Computed values

AM05 gives antifluorite Li$_2$S (#225) (under biaxial strain of +2.4% in the (111) plane, other dimensions fixed) a computed band gap E$_g$ of 3.3 eV. r2SCAN predicts that HfRuPdSi$_2$ (#119) (lattice fixed to that of HfRuNiSi$_2$) has a ρλ along the c-axis of 8.143 10⁻¹⁶ Ω m². PBEsol gives KInTe$_2$ (#140) a ρ$_{calc}$ of 5.097 g cm⁻³, an average nearest-neighbor distance of 3.028 Å, a unit-cell parameter a of 8.561 Å, a c of 7.274 Å and an average nearest-neighbor distance at the 10-coordinate K site of 3.636 Å. When it is measured, a = 8.52, c = 7.39 Å. PBEsol+D3 gives AlSb (at a pressure of 2 GPa) a mean atomic volume of 28 A^3/atom. Measurements on AlSb (F-43m) at ambient pressure find a volume of 28.86 Å³/atom (diffraction).